Simulation summary

Compound  Space group  System  Method  Remark  Result  experiment
Si3C2Ge  I-4m2  -  GGA-PBEsol  without LO-TO splitting  highest phonon wavenumber at q = 0 (without LO–TO splitting) 745 1/cm  -
Co2AlPb2  P-3m1  -  DFT-LDA  -  bulk modulus B0 69 GPa  -
YTiSi  P4/nmm  (100) surface, 6.1 Å film  GGA-PBE  doubtful  magnetization M 0.24 μB/atom  -
TiTaC2  R-3m  (11-20) slab, 9.3-Å-thick slab  GGA-PBEsol  -  work function Φ 4.07 eV  -
α-PbF2  Pnma  (010) surface, 3.9 Å film  PET-OMAD-S (machine-learned potential)  -  surface energy 0.22 J m⁻²  -
14H-CdI2  P3m1  sheet, 2 layers  PBEsol+D3(BJ)  -  IP 6.18 eV  -
cadmium chloride (CdCl2)  R-3m  isolated sheet, thickness 1 layer  DFT-LDA  -  E_vac − E_CBM 4.36 eV  -
ε-iron monosilicide  -  (001) slab, 11.1-Å-thick slab  r²SCAN  doubtful  avg. NN distance rNN 2.273 Å; vertical distance between the film's topmost and bottommost nuclei 9.579 Å; shortest interatomic distance 2.255 Å  -
InGa3Al2N6  P3m1  neutral missing Ga atom (v_Ga) (site 2 of 3), 36 atoms per supercell  GGA-PBEsol  -  net spin magnetization integrated over the cell 2.989 μ_B; largest atomic spin magnetic moment 0.268 μ_B  -
Sn4S5Se3  Pm  -  PBE+D3(BJ)  -  volume 23.7 A^3/atom  -
Sn3SSe5  P3m1  -  PBEsol+D3(BJ)  -  theoretical maximum bandgap in the neighbourhood of the Fermi energy 0.417 eV; theoretical gap between the highest occupied and lowest unoccupied levels 0.417 eV  Sn3SSe5 (alloy, P-3m1): optical gap 1.41 eV (300 K, piezoreflectance)
MnNiF4  Cmmm  neutral missing F atom (v_F) (next to 1 Mn and 2 Ni), 24 atoms per supercell  r²SCAN+rVV10  -  net spin magnetization integrated over the cell 13 μ_B; largest atomic spin magnetic moment 4.145 μ_B  -